Computed values

compound; space group; case; method; remark; mean atomic volume [A^3/atom]; experiment
NbN; Fm-3m; -; DFT (r2SCAN); -; 10.7; volume = 10.57 Å³/atom (diffraction)
YTe; P-6m2; -; DFT (PBE); -; 29.6; YTe (Fm-3m): volume = 28.30 Å³/atom (diffraction)
Cs2SnBr6; Fm-3m; -; WC; -; 35.3; -
nickel; Fm-3m; -; DFT (PBEsol); -; 10.4; volume = 10.94 Å³/atom (293 K, diffraction)
ReW2O9; P-3m1; -; DFT (PBEsol); -; 13.7; -
CoMnY2O6; P-6m2; -; MACE-MPA-0 (machine-learned potential); not the ground state; 12.9; -
Ni3Pt2CoFe2; Pmm2; -; EAM (force field); -; 11.7; -
Si4C3Ge; P6_3mc; -; SCAN; -; 12.6; -
BAl2N3; Immm; -; DFT (PBEsol); -; 7.4; -
Mg2SSe; R-3m; biaxial ε∥ = +1.2%, (11-20) plane; DFT (PBEsol); -; 19.1; -
PtTiSe4; C2/m; -; DFT-LDA; -; 20.2; -
BaBrI; F-43m; at 4 GPa; DFT (r2SCAN); -; 38.6; -